When CoSr2O2ClI (I4mm, #107) is calculated with HSE06, the net magnetic moment is 0.43 μB per atom. We ran GGA-PBEsol on Cd3Mg2S3Se2 (R3m, #160) and found that its volume is 25.2 Å³ per atom. When W2TiCr2N5 (P3m1, #156) (ordered P3m1 structure with 10% unlike-atom pairs) is calculated with GGA-PBEsol, the net magnetic moment is 0.04 μB per atom. When unstrained Nb5Se4 (I4/m) is measured, c = 3.452 Å (298 K, powder X-ray diffraction). When Nb5Se4 (I4/m, #87) (under uniaxial strain of +1.5% in the [100] direction) is calculated with r²SCAN, the lattice constant c is 3.442 Å, the density is 7.574 g/cm³, the mean distance to the nearest neighbour is 2.642 Å, the shortest distance from Nb to its first shell of neighbours is 2.601 Å, the longest distance from Nb to its first shell of neighbours is 2.890 Å and the mean transverse strain is -0.568 %.